DFT results

Hf₂FePt (No. 123); r²SCAN; bare conduction-electron plasma energy Ep: 5.33 eV; minimum unscreened plasma energy over polarizations: 4.73 eV; lowest plasmon frequency: 13.39 eV; absorptance averaged over the solar spectrum in the opaque limit: 43 %; visible light transmission (VLT) through a 10 nm film: 27 %; hyperbolic bandwidth: 0.00 eV
B1 magnesium oxide; GW (G₀W₀@r2SCAN); calculated band gap: 8.12 eV [experiment: band gap = 7.8 eV]